First-principles data

Within PBE+U, Tl2MnO2F (C2/m) is found to have a net moment of 0.00 μB per atom.
Within DFT-PBEsol, LaCrGe3 (P63/mmc) (+3% biaxial strain in the (10-10) plane, other dimensions held) is found to have a net moment of 0.26 μB per atom. In the lab, unstrained LaCrGe3 (hexagonal, P63/mmc) shows a saturation moment per atom of 0.25 μB.
Within DFT-PBEsol, HfTi2TaO8 (Pm) is found to have a net moment of 0.07 μB per atom.
Within DFT-PBE, MnFeAuAl (F-43m) (on the lattice of MnFeNiAl) is found to have a net moment of 1.14 μB per atom.
Within PBE+D3(BJ), hexagonal BiVSe4 (No. 187) (ε_biax = +0.5% in the (0001) plane) is found to have a net moment of 0.17 μB per atom.
Within DFT-PBE, zircon-type GdVO4 (ε_biax = -2% in the (001) plane) is found to have a net moment of 1.17 μB per atom.
monoclinic CdMnTe2 (No. 8) (+1.5% biaxial strain in (001), no Poisson relaxation) was studied in DFT-PBE, where its net moment equals 0.00 μB per atom.
Within DFT-PBEsol, orthorhombic TiHf2NbO8 (No. 47) (+2.4% biaxial strain in (100), no Poisson relaxation) is found to have a net moment of 0.03 μB per atom.